## fcc Rn
HSE12 results
calculated smallest direct gap: 6.256 eV
hole mass (harmonic mean over directions): 1.145 m_e

## SO2 (sulphur dioxide) (Aea2), [010] axis strained uniaxially by -2%
B1WC results
calculated smallest direct gap: 5.021 eV

## C4H4Cl2 (P-1), external pressure of 4.5 GPa
r²SCAN+D3(BJ) results
calculated smallest direct gap: 2.189 eV

## C6H4INO2 (P-1), external pressure of 1.5 GPa
M11-L results
calculated smallest direct gap: 3.028 eV

## YBiO2Se (Cmcm)
TASK results
calculated smallest direct gap: 3.100 eV

## Cs2InBiI6 (Fm-3m), under biaxial strain of +3% in the (111) plane, other dimensions fixed
evGW0@PBEsol results
calculated smallest direct gap: 1.363 eV

## B1 cadmium selenide, [110], [001] shear strain component = +1.8%
HSE06 results
remark: doubtful
calculated smallest direct gap: 1.727 eV
lab value: unstrained CdSe (hexagonal, P63mc): band gap = 1.74 eV

## Ba2SrWO6 (C2/m)
revM06 results
calculated smallest direct gap: 6.430 eV

## Ba4As2O (I4mm)
GW (G0W0 from r²SCAN) results
calculated smallest direct gap: 1.361 eV

## LiTaO3 (lithium tantalate) (Pnma), external pressure of 6 GPa
DD-r²SCANH results
remark: doubtful: the step to a band edge, which was taken from another method's bands, may not hold here
calculated smallest direct gap: 5.212 eV
lab value: LiTaO3 (R3c) at ambient pressure: smallest direct gap = 4.9 eV (298 K)

## HfTi3O8 (Immm), +1.6% uniaxial strain along [100]
BLYP results
calculated smallest direct gap: 2.120 eV

## ZrFe2Ge (Fm-3m)
HSE06 results
calculated smallest direct gap: 1.867 eV
hole mass (harmonic mean over directions): 0.354 m_e

## chalcopyrite AgAlS2 (I-42d)
GW (G0W0 from PBEsol) results
calculated smallest direct gap: 3.024 eV
lab value: band gap = 3.13 eV (single crystal, room-temperature gap)

## MgPtO3 (P6322)
GW (G0W0 from r²SCAN) results
calculated smallest direct gap: 4.226 eV

## PtSe2O8 (C2/m)
HSE06 results
calculated smallest direct gap: 3.924 eV

## PbTi4O9 (C2), using the PbGe4O9 cell parameters
evGW@r²SCAN results
calculated smallest direct gap: 5.766 eV

## gamma-silicon nitride (Fd-3m), biaxially strained by +1.5% in the (111) plane
PBEsol+D3(BJ) results
calculated smallest direct gap: 3.002 eV
lab value: unstrained Si3N4 (c (cubic), Fd-3m): band gap = 4.8 eV

## KNaNb2S6 (Pmm2)
HSE06 results
calculated smallest direct gap: 1.092 eV

## Mg2Zn2S3Te (R3m)
revM11 results
calculated smallest direct gap: 6.538 eV

## C7H3F2N (P21/m), external pressure of 3 GPa
HSE06+D3(BJ) results
calculated smallest direct gap: 4.204 eV

## rhombohedral Bi2Se3 (R-3m), +1.5% uniaxial strain along [1-100]
HSE06+D3 results
calculated smallest direct gap: 0.881 eV
energy relative to the unstrained cell: 1.363 meV/atom
uniaxial stress, positive in tension: 1.013 GPa
lab value: unstrained Bi2Se3 (tetradymite, R-3m): band gap = 0.27 eV (298 K)

## PbPtO3 (Cmcm)
PBEsol results
calculated smallest direct gap: 0.671 eV

## ilmenite-type zinc metatitanate, [0001] axis strained uniaxially by +1%
DD-RSH-CAM results
calculated smallest direct gap: 6.002 eV
lab value: unstrained ZnTiO3 (R-3): band gap = 3.1 eV

## AgHgPS2O2 (C2)
SG4 results
calculated smallest direct gap: 1.930 eV